First-principles data

Calculations on monoclinic SnSc2O5 [#15] with r2SCAN+rVV10 yield a volume of 12 Å³ per atom. Calculations on trigonal ZrRhCoTe6 [#163] with r2SCAN+rVV10 yield a volume of 27 Å³ per atom. With DFT-r2SCAN, we obtain for rhombohedral Ga5Cu3Ba [#166] a volume of 18 Å³ per atom. With DFT-r2SCAN, we obtain for Al4GeC2 [C2/m] a volume of 15 Å³ per atom. With DFT-r2SCAN, we obtain for orthorhombic Li2B3O4N [#36] a volume of 7 Å³ per atom. With r2SCAN+U, we obtain for rhombohedral WIrO6 [#148] a volume of 13 Å³ per atom. Calculations on Al3O4 [C2/m] with DFT-r2SCAN yield a volume of 10 Å³ per atom. With DFT-HSE06, we obtain for rhombohedral TiAlCo3O8 [#166] a volume of 9 Å³ per atom. Calculations on monoclinic Ni4Co5MgY2 [#8] with DFT-r2SCAN yield a volume of 14 Å³ per atom. Calculations on orthorhombic Mo4B [#63] with DFT-r2SCAN yield a volume of 14 Å³ per atom. With r2SCAN+U, we obtain for FeSc2AlO6 [P-6m2] a volume of 11 Å³ per atom. Calculations on tetragonal lithium manganese dioxide [#122] with DFT-HSE06 yield a volume of 10 Å³ per atom. Experiment gives LiMnO2 (Pmmn) a volume of 9.24 Å³/atom (diffraction). Calculations on trigonal Sn5ZnSr [#156] with DFT-r2SCAN yield a volume of 32 Å³ per atom. Calculations on orthorhombic BiLaSbO6 [#36] with r2SCAN+rVV10 yield a volume of 14 Å³ per atom. With r2SCAN+U, we obtain for monoclinic Mn3YLiO8 [#8] a volume of 11 Å³ per atom. Calculations on triclinic NbInO3 [#2] with DFT-r2SCAN yield a volume of 17 Å³ per atom. Calculations on HfTiSe3 [P-31c] with r2SCAN+rVV10 yield a volume of 22 Å³ per atom. Calculations on K3Ag5F16 [P422] with DFT-r2SCAN yield a volume of 16 Å³ per atom. Calculations on low-temperature Ti3Na2Cl8 (ISPIN = 1) with r2SCANh yield a volume of 21 Å³ per atom. When Ti3Na2Cl8 (R3m) is measured, the volume is 22.04 Å³/atom (diffraction). With DFT-r2SCAN, we obtain for orthorhombic Cu2NaO2 [#62] a volume of 12 Å³ per atom. Calculations on monoclinic CaCSbF [#14] with DFT-r2SCAN yield a volume of 19 Å³ per atom. Calculations on Zn5CN2 [I-4m2] with r2SCAN+rVV10 yield a volume of 14 Å³ per atom. With r2SCAN+rVV10, we obtain for orthorhombic TiGaSbO6 [#19] a volume of 11 Å³ per atom. With r2SCAN+rVV10, we obtain for trigonal AlGaMnTe3Se [#156] a volume of 28 Å³ per atom. With r2SCAN+U, we obtain for triclinic VGa3O6 [#2] a volume of 11 Å³ per atom. Calculations on monoclinic IrPb2CaO6 [#14] with DFT-r2SCAN yield a volume of 14 Å³ per atom. With r2SCAN+rVV10, we obtain for orthorhombic GaNi3As3 [#31] a volume of 15 Å³ per atom. With DFT-r2SCAN, we obtain for Ir4B [Pmmn] a volume of 13 Å³ per atom. With r2SCAN+rVV10, we obtain for trigonal SnMg2PBr3 [#164] a volume of 25 Å³ per atom. With DFT-r2SCAN, we obtain for orthorhombic Fe11MoTb [#44] a volume of 13 Å³ per atom. Calculations on rhombohedral Mo6TiSe8 [#148] with DFT-r2SCAN yield a volume of 20 Å³ per atom. Calculations on TiIn2Ge [P21/c] with DFT-r2SCAN yield a volume of 22 Å³ per atom.